Computed values

r2SCAN+rVV10 gives cesium gold scandium iodide (Cs2AuScI6) in Fm-3m an atomic volume of 40.1 Å³/atom.
DFT-r2SCAN gives calcium aluminum silicide (CaAlSi) in I41md an atomic volume of 22.0 Å³/atom.
DFT-r2SCAN predicts that KSrSb2O6 in P4/mmm has an atomic volume of 13.5 Å³/atom.
DFT-r2SCAN predicts that barium terbium oxide (BaTb2O4) in Pnma has an atomic volume of 15.8 Å³/atom.
DFT-r2SCAN gives lithium tungsten oxide (Li2WO4) in I-4 an atomic volume of 10.4 Å³/atom. When Li2WO4 (C2/c) is measured, the volume is 10.36 Å³/atom (diffraction).
DFT-r2SCAN predicts that NaBaH3 in Pm-3m has an atomic volume of 15.3 Å³/atom.
vdW-DF3-opt2 gives Mg2PtTe2I4 in P-3m1 an atomic volume of 31.5 Å³/atom.
DFT-r2SCAN gives PbBiPo in P4/nmm an atomic volume of 35.6 Å³/atom.
DFT-r2SCAN predicts that sodium tantalum tungsten sulfide (NaTaWS4) in Pmma has an atomic volume of 19.4 Å³/atom.
r2SCAN+rVV10 predicts that lanthanum scandium antimonide (LaScSb) in I4/mmm has an atomic volume of 28.6 Å³/atom.
DFT-r2SCAN gives barium lead bismuth oxide (Ba2PbBiO6) in Fm-3m an atomic volume of 16.2 Å³/atom.
r2SCAN+rVV10 predicts that KSr3SbTe5 in R3m (no spin) has an atomic volume of 37.1 Å³/atom.
DFT-HSE06 predicts that zinc scandium gallium oxide (Zn2ScGaO5) in R3m has an atomic volume of 11.4 Å³/atom.
r2SCAN+rVV10 gives K6Au2SiO4 in F-43m an atomic volume of 24.6 Å³/atom.
DFT-PBEsol gives PaTaMo2 intermetallic in Fm-3m an atomic volume of 17.8 Å³/atom.
DFT-r2SCAN predicts that lithium barium antimonide (LiBaSb) in P63/mmc has an atomic volume of 32.2 Å³/atom. When it is measured, the volume is 31.22 Å³/atom (293 K, diffraction).
r2SCAN+rVV10 predicts that Tl2TiS2 in P-3m1 has an atomic volume of 22.5 Å³/atom.
DFT-r2SCAN predicts that barium calcium bromide (Ba2CaBr6) in P-62m has an atomic volume of 31.4 Å³/atom.
r2SCAN+D4 predicts that Hf2NbHS6 in P63/mmc has an atomic volume of 19.6 Å³/atom.
DFT-r2SCAN predicts that lithium germanide (LiGe) in R-3m has an atomic volume of 18.1 Å³/atom. As measured, LiGe (I41/a) has a volume of 17.23 Å³/atom (293 K, diffraction).
DFT-r2SCAN predicts that Dy3AgGeS7 in P63 has an atomic volume of 20.8 Å³/atom.
DFT-HSE06 gives Rb4ZnSbCl3 in P4/nmm an atomic volume of 35.6 Å³/atom.
DFT-r2SCAN predicts that BaSr2Au in R-3m has an atomic volume of 48.3 Å³/atom.
DFT-r2SCAN predicts that CaP2O6 in C2/m has an atomic volume of 15.1 Å³/atom. In experiments on CaP2O6 (Cc), the volume is 12.78 Å³/atom (273 K, diffraction).
r2SCAN+rVV10 predicts that lithium copper vanadium sulfide (LiCu2VS4) in P-42m has an atomic volume of 20.7 Å³/atom.
r2SCAN+rVV10 predicts that CdTi(BO3)2 in P-31c has an atomic volume of 10.1 Å³/atom.
DFT-r2SCAN predicts that potassium lead telluride (K2Pb2Te3) in R3 has an atomic volume of 38.8 Å³/atom.
DFT-r2SCAN gives potassium yttrium scandium oxide (K2YScO4) in P2/c an atomic volume of 14.8 Å³/atom.
DFT-r2SCAN gives V3Sn in Cmcm an atomic volume of 15.5 Å³/atom. Measurements on V3Sn (Pm-3n) find a volume of 14.99 Å³/atom (diffraction).
DFT-PBEsol gives palladium tin antimonide (Pd2SnSb) in P-6m2 an atomic volume of 19.9 Å³/atom.
DFT-r2SCAN gives HgAlO2 in P63/mmc an atomic volume of 12.1 Å³/atom.
DFT-r2SCAN predicts that platinum indium hydride (Pt3InH) in Pm-3m has an atomic volume of 13.6 Å³/atom.